PET-OMat-S (machine-learned potential) predicts that In₂Te₂S [R3m] (remark: doubtful: it includes the strain energy of another functional's geometry) has an energy of formation of -0.28 eV per atom. revPBE gives cubic NbN a density of states within about 0.2 eV of the Fermi level of 0.508 states/eV per atom. In experiments on unstrained ZnAu (CsCl type, Pm-3m), the band gap is 0 eV (a metal, no gap). r2SCAN predicts that CsCl-type ZnAu (cell parameters taken from TiAu) has a calculated band gap of 0.00 eV. Experiment gives Al0.5In0.5N (alloy, wurtzite, P63mc) an optical gap of 2.56 eV (film, sputtered on sapphire, degenerate n-type 10^20-10^21 cm-3, Burstein-Moss shifted). HSE06@PBE predicts that InAlN2 [I-42d] has a calculated smallest direct gap of 2.356 eV. PET-OMat-S (machine-learned potential) gives palladium nickel germanide (Pd₄Ni₂Ge₃) [Amm2] a bulk modulus of 154 GPa. PET-OMat-S (machine-learned potential) gives ThPt5 [P6/mmm] (remark: without LO-TO splitting) a top optical phonon of 225 cm⁻¹. LDA predicts that CrGe₂S₃ [Immm] (-2.4% uniaxial deformation along [001]) has a net moment of 0.67 μB per atom. PBE gives Ca2TiPbO6 [P4/mmm] a density of 5.297 g/cm³, a mean distance to the nearest neighbour of 2.130 Å, a lattice constant a of 4.079 Å, a lattice constant c of 8.124 Å and a mean distance from the Ca site to its 12 nearest neighbours of 2.883 Å. HSE06@PBE gives rubidium silver oxide (RbAgO) [I4/mmm] (initial space group I4̄) a calculated smallest direct gap of 2.980 eV. PBE predicts that CdZnS2 [P-4m2] (at 1.5 GPa) has a mean electron mass of 0.16 electron masses. r2SCAN predicts that lithium cobalt oxide (Li₂Co₂O₃) [P4₃2₁2] has a net moment of 0.00 μB per atom. In the lab, Sb2Te3 (R-3m) shows a highest zone-centre phonon of 165 cm⁻¹ (rhombohedral, Raman spectroscopy). PET-MAD-S 1.6+D3(BJ) (machine-learned potential) gives Sb₂Te₃ [R3̄m] (remark: without LO-TO splitting) a top optical phonon of 179 cm⁻¹.